DFT-r2SCAN gives Mg2BaP2O8 (P-3) ((0001) biaxial strain, ε_∥ = -3%, ε_⊥ = 0) (remark: doubtful) a hole conductivity effective mass (directional harmonic mean) of 7.507 m₀.
DFT (LDA) gives AlFe4Hf5 (P4/mmm) (remark: doubtful) a spin polarisation near the Fermi level of 18.90 %.
DFT-PBEsol predicts that Fe2Pt2PdNi2 (C2/m) (-0.5% uniaxial strain along [001]) has an atomic volume of 12.7 A^3/atom.
DFT-r2SCAN gives Cu5AgTa2Ti2 (P4mm) a unit cell dimension a of 3.213 Å, a lattice parameter c of 14.10 Å, a ρ of 10.07 g/cm3 and a nearest-neighbor distance averaged over all atoms of 2.631 Å.
DFT-r2SCAN gives HfIn2C (P63/mmc) a second-order elastic constant C33 of 185.5 GPa, a second-order elastic constant C44 of 28.50 GPa, a Poisson's ratio ν_H in the Hill approximation of 0.338, an aggregate compressional wave velocity V_P of 4.015 km s⁻¹, an aggregate shear-wave velocity V_S of 1.985 km s⁻¹ and a Debye temperature from elastic wave velocities of 251.0 K.
DFT-PBEsol predicts that C8H18N2Se4 (C2/m) (remark: doubtful: it includes the strain energy of another functional's geometry) has a formation energy per atom of -0.09 eV/atom.
DFT-r2SCAN gives Hg2Cd3S4Te (R3m) (+1.5% biaxial strain in the (10-10) plane) a unit cell dimension a of 4.224 Å, a lattice parameter c of 53.12 Å, a ρ of 5.941 g/cm3, a nearest-neighbor distance averaged over all atoms of 2.588 Å, a distance from mercury to the closest atom in its first coordination shell of 2.553 Å and a distance from mercury to the furthest atom in its first coordination sphere of 2.856 Å.
M06 predicts that Ca2SiTe4 (P21/m) has a calculated E_g of 1.77 eV.
MVS gives Ge4RuP4 (P1) a hole conductivity effective mass (directional harmonic mean) of 0.983 m₀.
PET-OMat-S (machine-learned potential) gives NiCo2Fe5 (I4/mmm) (ε_biax = +2% in the (001) plane) an atomic volume of 11.7 A^3/atom.
SevenNet-0 (machine-learned potential) gives Al7P2As3Bi2 (R3m) (ε_biax = +0.8% in the (0001) plane) an atomic volume of 25.1 A^3/atom.
SevenNet-l3i5 (machine-learned potential) gives CrMn3Y2Si4 (P-4m2) a G_VRH of 56.35 GPa, a Young's modulus (Voigt–Reuss–Hill average) of 146.5 GPa, a second-order elastic constant C11 of 177.2 GPa, a second-order elastic constant C12 of 94.60 GPa, a second-order elastic constant C13 of 87.87 GPa and a second-order elastic constant C33 of 204.8 GPa.
HSE12s predicts that CuZrMg2 (P4/mmm) has a calculated E_g of 0.00 eV.
RPA@r2SCAN predicts that Ti2Co3Ga (R-3m) (remark: doubtful: it includes the strain energy of another functional's geometry) has a formation energy per atom of -0.31 eV/atom.
DFT-HSE06 predicts that Nb4WCr3N4 (Amm2) (+1% uniaxial strain along [100]) has a density of states within about 0.4 eV of the Fermi energy of 0.273 states/eV per atom, an elastic strain energy of 1.872 meV/atom and an axial stress under uniaxial loading (tensile positive) of 5.051 GPa.
DFT-HSE06 gives PbRbAs (P63mc) an atomic volume of 35.7 A^3/atom.
DFT-r2SCAN gives Ti3TaC2Ge2 (Pmm2) (uniaxial [001] strain of -0.8%) a distance from tantalum to the furthest atom in its first coordination sphere of 2.233 Å and a mean lateral strain ε_lat of 0.173 %.
DFT-r2SCAN gives Al3Ga5As8 (R3m) (uniaxial [11-20] strain of +0.5%) an atomic volume of 22.9 A^3/atom.
DFT-HSE06 predicts that Bi2Ga4SeS (I-4m2) has a density of states within about 0.2 eV of the Fermi energy of 0.246 states/eV per atom.
DFT-r2SCAN predicts that AuAg2K3As2 (C2/m) (ε_biax = +2.4% in the (001) plane) (remark: doubtful) has an average electron effective mass of 0.32 m₀.
DFT-PBEsol predicts that PbCd2ZnSe4 (P1) has a calculated E_g of 0.86 eV.
mBJ gives Zn5SeTe4 (Cm) (uniaxial [001] strain of +1%) an average electron effective mass of 0.17 m₀.
Experimentally, unstrained C8H12N4 (P-1) has a volume of 9.86 Å³/atom (183 K, diffraction). PET-OMat-S+D3(BJ) (machine-learned potential) predicts that C8H12N4 (P-1) (-2.4% uniaxial strain along [001]) has an atomic volume of 9.3 A^3/atom.
MACE-MPA-0 (machine-learned potential) predicts that Ba2PtCuSb2 (P-6m2) has a lowest zone-centre optic mode frequency (negative when imaginary) of 46.81 cm-1.
DFT-PBEsol predicts that Al3Ti5 (I4/mcm) has a formation energy per atom of -0.27 eV/atom.
MACE-MPA-0 (machine-learned potential) predicts that Pt6Ni2Co3Rh (I4/mmm) has a K_0 of 237 GPa.
HSEsol predicts that Pt4Te (P-421c) (remark: doubtful: the average over energy may be far from the value at the Fermi level itself, and can even change the other way) has a density of states within about 0.2 eV of the Fermi energy of 0.357 states/eV per atom.
TM gives Zr6GeBi2 (P-62m) (ordered P-62m structure with 42% unlike-atom pairs) a calculated E_g of 0.00 eV.
MACE-MPA-0 (machine-learned potential) predicts that NdSb2O4Cl (P4/mmm) has an atomic volume of 16.5 A^3/atom.
SevenNet-0 (machine-learned potential) predicts that Hg4MgS2Se3 (R3m) (ε_biax = -0.75% in the (0001) plane) has an elastic strain energy of 0.695 meV/atom and an average in-plane stress (tensile positive) of -0.526 GPa.
PET-OMat-S (machine-learned potential) gives Ga6BP6Sb (R3m) an atomic volume of 20.6 A^3/atom.
In experiments on BiAuSr (P63/mmc), the volume is 28.80 Å³/atom (diffraction). vdW-DF3-opt2 gives BiAuSr (P63/mmc) an atomic volume of 29.4 A^3/atom.